Calculated properties

formula, space group, case, method, remark, result, expt.
WMo3SSe7, "P3m1, No. 156", P = 1.5 GPa, GW (G0W0 from r2SCAN), -, computed smallest valence-to-conduction band gap at the same k-point 1.383 eV, -
Na2HgSnCl6, R3, -, vdW-DF2, -, directionally averaged hole effective mass (harmonic mean) 2.285 m_e, -
AlSe, "R3m, No. 160", -, r2SCAN+D3(BJ), -, volume 25 Å³/atom, -
Na2InBiI6, "R3, No. 146", -, hybrid DFT (HSE06), -, lowest optical phonon frequency at Γ (imaginary shown as negative) 29.74 cm-1, -
Ga4Al3N4As3, "R3m, No. 160", -, r2SCAN+rVV10+SOC, doubtful: it includes the strain energy of another functional's geometry, formation energy -0.4 eV atom⁻¹, -
Zr6RuAlC4, "P-6m2, No. 187", -, DFT (r2SCAN), -, formation energy -0.8 eV atom⁻¹, -
NaNCO, Cmcm, -, RPA@r2SCAN, -, formation energy -0.2 eV atom⁻¹, -
LaCoC2, "Amm2, No. 38", -, DFT (LDA), doubtful: it includes the strain energy of another functional's geometry, formation energy -0.3 eV atom⁻¹, -
ZrBiSe, "Immm, No. 71", -, hybrid DFT (HSE06), -, computed band gap 0.0 eV, -
TaMo4, "R-3m, No. 166", -, hybrid DFT (HSE06), -, computed band gap 0.0 eV, -
L12 FePd3, Pm-3m, -, r2SCAN+rVV10, -, average DOS within approximately ±0.2 eV of the Fermi level 0.580 states/eV per atom; spin polarisation in the vicinity of the Fermi level -52.57 %; maximum atom-resolved spin moment 3.501 μ_B, "ordered moment = 3.1 μB (ordered, for Fe)"
ZnGa2SnO6, P-3m1, -, r2SCAN+D3(BJ), doubtful, c-axis lattice thermal conductivity at 300 K 2.698 W/(m·K), -
NbPt2, "Immm, No. 71", uniaxially strained by +3% along [010], HISS, -, computed band gap 0.0 eV, -
SbPO2F6, "P-1, No. 2", -, r2SCAN+rVV10, -, formation energy -2.5 eV atom⁻¹, -
BaFeSO, P21/m, -, vdW-DF-C09, -, computed band gap 0.2 eV, -
Ta3NbPd8, "C2/m, No. 12", -, hybrid DFT (HSE06), -, average DOS within approximately ±0.4 eV of the Fermi level 0.453 states/eV per atom, -
Ba5Ta4O15, "P-3m1, No. 164", +3% biaxial strain parallel to (0001), DFT (r2SCAN), -, volume 15 Å³/atom, unstrained Ba5Ta4O15 (P-3m1): volume = 14.23 Å³/atom (diffraction)
Ba3As3P3N8O6, "P1, No. 1", -, DFT (r2SCAN), -, formation energy -1.4 eV atom⁻¹, -
MgZn3SSe3, "P3m1, No. 156", -, DFT-PBEsol, -, lowest optical phonon frequency at Γ (imaginary shown as negative) 37.66 cm-1; ⟨ε∞⟩ 6.316; direction-averaged n(0) 2.513; birefringence Δn (ne − no) -0.012, -
Mg2YAu2, "I4/mmm, No. 139", -, DFT (r2SCAN), -, formation energy -0.7 eV atom⁻¹, -
Li2HgGeS2Te2, "C2, No. 5", -, DFT-PBEsol, doubtful, total (electronic + ionic) dielectric constant 13, -
RbKTe, "P4/nmm, No. 129", -, DFT (r2SCAN), -, formation energy -1.2 eV atom⁻¹, -
Y2ScRh3Ni3In3, Imm2, -0.5% biaxial strain in the (010) plane, optB88-vdW, -, average DOS within approximately ±0.4 eV of the Fermi level 0.659 states/eV per atom, -
Cd5Se3Te2, "R3m, No. 160", uniaxially strained by +0.75% along [0001], DFT (r2SCAN), -, "energy difference ΔE with respect to the unstrained lattice 0.311 meV per atom; uniaxial stress (+ tensile, − compressive) 0.423 GPa", -
Ba2Hg, I4/mmm, -, rev-vdW-DF2, -, average DOS within approximately ±0.2 eV of the Fermi level 0.971 states/eV per atom; average vF 4.338 10⁵ m/s, -
CuGeNO, Pmmn, -, MACE-MPA-0 (machine-learned potential), doubtful: it relaxed to a cell whose proportions differ from the given one's by over 8%, volume 11 Å³/atom, -
CaY2TiO6, R3, -, DFT-PBEsol, -, lowest optical phonon frequency at Γ (imaginary shown as negative) 151.6 cm-1; ⟨ε∞⟩ 4.594; direction-averaged n(0) 2.143; birefringence Δn (ne − no) -0.069, -
PbRuTeO6, "P312, No. 149", -2% biaxial strain parallel to (0001), SevenNet-0 (machine-learned potential), -, lowest optical phonon frequency at Γ (imaginary shown as negative) 71.14 cm-1, -
Lu2NbPO8, "P-42m, No. 111", -, DFT-PBEsol, -, GH 52.29 GPa; Hill-averaged Young's modulus 142.3 GPa; max. Γ phonon freq. (computed cell) 908.6 cm-1; Hill-averaged Poisson ratio 0.361; longitudinal acoustic velocity (polycrystalline average) 5.634 km/s; transverse elastic wave velocity in the polycrystal 2.630 km/s, -
beta-FeB, Pnma, -, DFT-PBEsol, -, net magnetic moment μ 0.6 μB per atom, "saturation moment per atom = 0.56 μB (FeB type, bulk magnetic measurements)"
MgTlInZnF6, "F-43m, No. 216", -, PET-MAD-S 1.6 (machine-learned potential), -, formation energy -2.7 eV atom⁻¹, -
SrIn2Se4, I422, -, PET-OMat-S (machine-learned potential), -, GH 14.60 GPa; Hill-averaged Young's modulus 36.95 GPa; elastic stiffness coefficient c11 38.28 GPa; elastic stiffness coefficient c12 18.35 GPa; elastic stiffness coefficient c13 13.74 GPa; elastic stiffness coefficient c33 75.15 GPa, -